Calculated properties

Compound, Space group, Case, experiment, Theory, Result
AgLiO4Sr2, #123, +1.5% uniaxial strain along [001], -, r²SCAN, theoretical band gap 1.06 eV
VTe2 (vanadium ditelluride), #164, -, VTe2 (C2/m): volume = 24.47 Å³/atom (diffraction), rVV10, cell volume per atom 26.6 Å³/atom
AsAuCs2, #63, -0.75% biaxial strain in the (001) plane, -, r²SCAN, E_strain 0.485 meV per atom; average of the two in-plane principal stresses (tension taken as positive) -0.283 GPa
BrF3K2Pd, #38, -, -, DD-RSH-CAM, theoretical band gap 5.21 eV